Crystal; Space group; System; Method; Remark; Result; experiment
Ca6FeRh3O12; R32; -; r2SCAN+U; -; "maximum magnetic moment on an individual atom 3.94 μ_B; μ_0M_s 0.00 T; energy of the lowest non-ferromagnetic order relative to the ferromagnetic state -2 meV per magnetic atom"; -
tetragonal SmMn₂Ge₂; I4/mmm; double counting: fixed, kelvin: 600; PBEsol+DMFT at 600 K with a fixed double counting, paramagnetic; "4f levels left out; 4f moments left out"; "E_g (DMFT, paramagnetic) 0.0 eV; largest PM-state long-lived site magnetic moment along one axis calculated with DMFT 3.10 μ_B; max. local √⟨m_z²⟩ (DMFT) 3.40 μ_B"; -
pyroxmangite (manganese(II) metasilicate); -; -; r2SCAN+U; not an altermagnet; "current spin polarization along the optimal direction 0.00 %; maximal altermagnetic spin-splitting energy 0.00 eV; average AM spin splitting 0.000 eV"; -
Th4NiGe8; Pmm2; -; r2SCAN; -; heat of formation -0.69 eV per atom; -
juangodoyite Na₂Cu(CO₃)₂; -; -; r2SCAN+U; -; "spin-spiral stabilization energy relative to the most stable collinear configuration 0.0 meV per magnetic atom; deviation from collinearity of the nearest mutually rotated spins in the spin spiral 0.00 degrees; spin-spiral rotation angle per unit length 0 ° per nm"; -
coloradoite (mercury(II) telluride); -; -; r2SCAN+rVV10; -; "ρ 7.84 g/cm³; formation energy ΔE_cp relative to the most competing phases -157 meV atom⁻¹; atomisation energy per atom 1.78 eV per atom; density of states at the Fermi level 0.00 per eV per atom"; density = 8.081 g/cm³ (single crystal, 290 K), cohesive energy = 295 kJ/mol (heats of formation)
tetragonal PtSe; P4₂/mmc; -; HSE06; -; net magnetic moment μ 0.00 μ_B/atom; -
tetragonal Ca₅Si₃; I4/mcm; -; r2SCAN; -; heat of formation -0.56 eV per atom; formation enthalpy = -0.5731 eV/atom (powder, 298 K, Knudsen effusion mass spectrometry and microbalance)